We ran r²SCAN on orthorhombic Mg3Sb2 (trimagnesium diantimonide) (Fdd2) and found that its average volume per atom is 28.7 A^3/atom. Experimentally, Mg3Sb2 (P-3m1) has a volume of 26.18 Å³/atom (diffraction).
We ran r²SCAN on orthorhombic BaGaSi5 (Pnma) and found that its average volume per atom is 20.8 A^3/atom.
When hexagonal zinc metatitanate is calculated with r²SCANh, the average volume per atom is 10.2 A^3/atom.
When orthorhombic ordered LuI0.5Br2.5 (Fdd2) is calculated with r²SCAN, the average volume per atom is 36.2 A^3/atom.
We ran r²SCAN on cubic Ta2Os3IrZn2 (Pn-3m) and found that its average volume per atom is 14.8 A^3/atom.
We ran r²SCAN+U on orthorhombic YTi2O5 (Pmn21) and found that its average volume per atom is 12.8 A^3/atom.
We ran r²SCAN+rVV10 on cubic (SF3)(BF4) (trifluorosulfonium tetrafluoroborate) (I23) and found that its average volume per atom is 24.8 A^3/atom. In the lab, (SF3)(BF4) (Pnma) shows a volume of 13.77 Å³/atom (diffraction).
When tetragonal YAu2Si2 (I4/mmm) is calculated with r²SCAN, the average volume per atom is 18.4 A^3/atom.